DFT results

beta-molybdenum ditelluride, external pressure of 0.5 GPa by r2SCAN+D3(BJ) => cell volume per atom 25.3 A^3/atom [expt.: MoTe2 (P63/mmc) at ambient pressure: volume = 24.96 Å³/atom (diffraction)]
Zr3Pd2Ni2Bi2P2 (Pm) by r²SCAN => cell volume per atom 18.4 A^3/atom
Au5Al3 (Cmmm), at the lattice parameters of Pt5Al3 by r²SCAN => density of electronic states g(E) within roughly 0.2 eV on either side of the Fermi level 0.232 states/eV per atom
C20H12F2N4O4 (Cc) by LDA (remark: doubtful: the cells may differ in a second way, such as a distortion that only some of them made, so their differences needn't come from the stated change) => effective mass of electrons 5.32 m_0
niobium diarsenide (C2/m) by SOGGA => formation enthalpy -0.62 eV atom⁻¹
Ga3B4N6As (R3m) by PET-MAD-S 1.6 (machine-learned potential) => elastic stiffness coefficient c44 85.31 GPa, ν_VRH 0.348, polycrystalline longitudinal sound velocity 7.826 km s⁻¹, shear sound speed (polycrystalline) 3.779 km s⁻¹, elastic-constant Debye temperature TD 600.9 K
Mg2NiCu3 (R-3m) by EAM (force field) => Hill shear modulus 38.73 GPa, VRH Young's modulus 104.3 GPa, elastic stiffness coefficient c11 163.2 GPa, elastic stiffness coefficient c12 84.73 GPa, elastic stiffness coefficient c13 84.18 GPa, elastic stiffness coefficient c33 182.9 GPa
Mg2Pd2TeSeO12 (C2) by r2SCAN+rVV10 => computed bandgap energy 1.94 eV
Sc3Fe2Cu6Ni (R-3m) by GGA-PBEsol => formation enthalpy -0.15 eV atom⁻¹
2H-tantalum diselenide (P6_3/mmc), uniaxial strain ε = -3% along [11-20] by rVV10 => computed bandgap energy 0.00 eV [expt.: unstrained TaSe2 (2H, P63/mmc): band gap = 0 eV (a metal, no gap)]
thallium astatide (Fm-3m) by GGA-PBEsol => elastic stiffness coefficient c44 2.67 GPa, ν_VRH 0.321, polycrystalline longitudinal sound velocity 1.850 km s⁻¹, shear sound speed (polycrystalline) 0.950 km s⁻¹, elastic-constant Debye temperature TD 90.80 K
CeRuCr (Imma) by GGA-PBEsol (remark: not the ground state; doubtful) => density 9.866 g/cm3, ⟨dNN⟩ 2.575 Å, a-axis length 4.488 Å, lattice constant b 5.683 Å, cell length c 7.739 Å, avg. NN distance at the Cr site (6 neighbors) 2.514 Å
CsKMoOF5 (Imm2) by r²SCAN => largest single-site spin moment (m_max) 0.896 μ_B
Ni5Pd (P4/mmm) by HSE => computed bandgap energy 0.00 eV
C3H12AlN (R3m) by SCAN+rVV10 (remark: doubtful) => hole eff. mass (directional harmonic avg.) 3.295 m_0
ordered K0.5Rb0.5UO3 (Fm-3m), under uniaxial strain of +3% in the [111] direction, other dimensions fixed by LDA+U => largest single-site spin moment (m_max) 0.866 μ_B, energy relative to the unstrained structure 9.470 meV/atom, axial stress under uniaxial loading (tensile positive) 6.329 GPa
Na2PdF3Cl (Amm2) by DD-r2SCANH => computed bandgap energy 4.03 eV
Fr2NiH4 (I4/mmm) by HSE (remark: doubtful) => hole eff. mass (directional harmonic avg.) 8.021 m_0
SrCuSi2 (Cmcm) by SevenNet-0 (machine-learned potential) => formation enthalpy -0.38 eV atom⁻¹
MgCoPd2B (P4/mmm) by PET-OMat-S (machine-learned potential) => elastic stiffness coefficient c44 60.66 GPa, ν_VRH 0.341, polycrystalline longitudinal sound velocity 5.300 km s⁻¹, shear sound speed (polycrystalline) 2.604 km s⁻¹, elastic-constant Debye temperature TD 365.9 K
PbZn4S5 (I4/mmm) by GGA-PBEsol => density of electronic states g(E) within roughly 0.2 eV on either side of the Fermi level 0.129 states/eV per atom
ordered Zn0.4Cd0.6S0.2Se0.8 (Imm2) by DD-r2SCANH => computed Eg^dir 2.147 eV
sulfur dioxide (Aea2), uniaxial strain ε = -0.8% along [100] by LDA => computed bandgap energy 2.86 eV
Ta2MoMn (Fm-3m) by rSCAN => computed bandgap energy 0.00 eV